r2SCAN-L run on tetragonal Nb2MoPt (No. 123), constrained to the Nb2MoCu lattice finished: density of states N(E) averaged over approximately EF ± 0.2 eV = 0.932 states/eV per atom, mean Fermi speed = 3.801 10⁵ m/s
PBEsol run on Co3Al2Ge2 (Immm), +0.5% biaxial strain in the (100) plane finished: atomic volume = 12.7 Å^3/atom
MACE-MPA-0 (machine-learned potential) run on orthorhombic Rb2AgSb (No. 63) finished: GH = 7.32 GPa, E_Hill = 18.98 GPa, Hill-averaged Poisson ratio = 0.297, aggregate compressional wave velocity VP = 2.438 km s⁻¹, shear sound speed (polycrystalline) = 1.309 km s⁻¹, elastic-constant Debye temperature TD = 128.4 K
HISS run on orthorhombic ordered Pb2Ge1.5Si1.5 (No. 44) finished: theoretical band gap Eg = 0.00 eV
r2SCAN run on orthorhombic Ca4SbCl5 (No. 71) (remark: without LO-TO splitting) finished: top zone-centre optical mode = 250 cm-1
LC-ωPBE run on 2H-WS2 (No. 194), under uniaxial strain of +3% in the [11-20] direction finished: theoretical band gap Eg = 5.06 eV [measured: unstrained WS2 (P63/mmc): band gap = 1.35 eV (indirect, bulk)]
HSE06+D3(BJ) run on NbReS3Se (P3m1) finished: density of states N(E) averaged over approximately EF ± 0.2 eV = 0.510 states/eV per atom
r2SCAN run on tetragonal BaCd2AgSi (No. 107) finished: enthalpy of formation = -0.30 eV atom⁻¹
HSE06 run on cubic FeCoAl2 (No. 225), external pressure of 10 GPa finished: density of states N(E) averaged over approximately EF ± 0.2 eV = 0.243 states/eV per atom, mean Fermi speed = 8.009 10⁵ m/s
r2SCAN run on Sr2CuO2Se (P4/mmm) finished: density of states N(E) averaged over approximately EF ± 0.4 eV = 0.239 states/eV per atom, frequency of the highest optical mode at Γ in the computed cell = 535.4 cm-1
N12 run on trigonal SrAg2Se2 (No. 164) finished: CBM effective mass = 0.09 m_e
PBEsol run on hexagonal WCo5 (No. 189) (remark: without LO-TO splitting) finished: top zone-centre optical mode = 296 cm-1
SG4 run on HgTe (F-43m) (remark: without LO-TO splitting) finished: top zone-centre optical mode = 110 cm-1 [measured: HgTe (zinc blende, F-43m): highest zone-centre phonon = 116 cm⁻¹ (film, 1.5 K, resonant Raman scattering)]
OFR2 run on NbWAu2 (Pmmm), on the lattice of NbWIr2 finished: density of states N(E) averaged over approximately EF ± 0.2 eV = 0.918 states/eV per atom, mean Fermi speed = 3.819 10⁵ m/s
DD-RSH-CAM run on tetragonal NaLiAg2HfS4 (No. 111) finished: theoretical band gap Eg = 3.75 eV
LDA run on tetragonal Hf2Sn (No. 139) finished: density of states N(E) averaged over approximately EF ± 0.2 eV = 0.512 states/eV per atom, mean Fermi speed = 3.338 10⁵ m/s